First-principles data

At the PBE+D3(BJ) level, the (11$\bar{2}$0) face of ordered Mg$_{0.5}$Zn$_{0.5}$O (space group R$\bar{3}$m, #166) (7.6 Å thick film) shows a valence band maximum below the vacuum level of 4.71 eV. At the DFT-PBE level, the (010) face of NiAl$_3$ (space group Pnma, #62) (7.4 Å thick film) shows an average DOS within approximately ±0.2 eV of the Fermi level of 0.512 states/eV per atom. At the HSE06@PBE level, the (10$\bar{1}$0) face of 2H-SiC (13.3 Å film with H-terminated surfaces) shows an electron affinity (EA) of 1.95 eV. According to DFT-PBEsol, a neutral Zr antisite on the Ta site (Zr$_{Ta}$) in ZrTaC$_2$ (space group R$\bar{3}$m, #166) (28 atoms per supercell) has an average DOS within approximately ±0.4 eV of the Fermi level of 0.268 states/eV per atom. At the DFT-PBEsol level, the (110) surface of D03 Fe3Ga (space group Fm-3m) (8.0 Å film) shows an average DOS within approximately ±0.2 eV of the Fermi level of 0.914 states/eV per atom, a spin polarization near the Fermi level of -42.11 % and a largest local spin magnetic moment μ$_{spin}$ of 2.492 Bohr magnetons. At the rigid-ion Morse (force field) level, the (010) face of Ca$_2$SnO$_4$ (space group Pbam, #55) (9.7 Å thick film) shows a surface energy per unit area of 1.49 J/m2. According to DFT (LDA), Ag incorporated on the Mg sublattice (Ag$_{Mg}$) (site 1 of 2) in MgS (space group P6$_3$mc, #186) (1 out of 16) (remark: doubtful: it includes the strain energy of another functional's geometry) has an energy of substitution of 3.92 eV. At the DFT-r2SCAN level, the (010) face of ordered Ta$_{0.5}$Nb$_{0.5}$As$_2$ (space group Cm, #8) (6.7 Å thick film) shows a mean distance to the closest neighbouring atom of 2.545 Å, a film thickness t from the outermost nuclear positions of 5.311 Å and a smallest interatomic separation of 2.462 Å. At the DFT-PBE level, the (11$\bar{2}$0) face of ordered Si$_{0.5}$Ge$_{0.25}$Sn$_{0.25}$ (space group P3m1, #156) (6.2 Å film with H-terminated surfaces) shows an electron affinity (EA) of 3.11 eV. At the PBE0 level, a neutral vacancy on the S sublattice (V$_{S}$) (site 1 of 4) in ordered CdS$_{0.8}$Se$_{0.2}$ (space group R3m, #160) (30 atoms per supercell) shows a calculated largest eigenvalue gap in the neighborhood of the Fermi level of 2.495 eV and a calculated occupied-unoccupied gap of 2.495 eV. According to DFT-PBEsol, Ta$_2$Ga$_3$ (space group P4/m, #83) has an a-axis lattice constant of 6.309 Å, a cell length c of 3.982 Å, a crystal density of 11.96 g/cc, a mean distance to the closest neighbouring atom of 2.631 Å and a smallest interatomic separation of 2.602 Å. According to PET-OMat-S (machine-learned potential), TaW3Mo (space group Fmm2) has a Voigt–Reuss–Hill shear modulus of 111.6 GPa, a Hill Young's modulus E$_H$ of 293.4 GPa, an isotropic Poisson ratio (VRH) of 0.315, an isotropic aggregate V$_P$ of 4.966 km s⁻¹, a S-wave velocity of the polycrystalline material of 2.583 km s⁻¹ and a Debye characteristic temperature from elastic data of 338.4 K. According to HSE06@PBE, CdZnSSe (space group Pmc2$_1$, #26) has a calculated band gap of 1.93 eV. Measurements on Cd0.5Zn0.5S0.5Se0.5 (wurtzite, P63mc) find a band gap of 2.43 eV (film, 300 K, optical transmission). According to HSE06@PBE, the (11-20) surface of InAlN2 (space group R3m) (6.7 Å film) has a calculated band gap of 1.90 eV. When Al0.5In0.5N (alloy, wurtzite, P63mc) is measured, the optical gap is 2.56 eV (film, sputtered on sapphire, degenerate n-type 10^20-10^21 cm-3, Burstein-Moss shifted). At the PET-OMAD-S (machine-learned potential) level, the (11-20) surface of Hg2Zn2Se2TeS (space group R3m) (10.7 Å film) shows a surface energy per unit area of 0.18 J/m2. At the DFT-PBE level, the (001) face of low cristobalite (SiO$_2$) (7.1 Å thick film) shows a surface energy per unit area of 1.88 J/m2. In the lab, SiO2 (phase not stated) shows a mean surface energy of 0.2577 J/m² (powder, filler surface in air, sum of dispersion and polar components, gravimetric wetting measurement).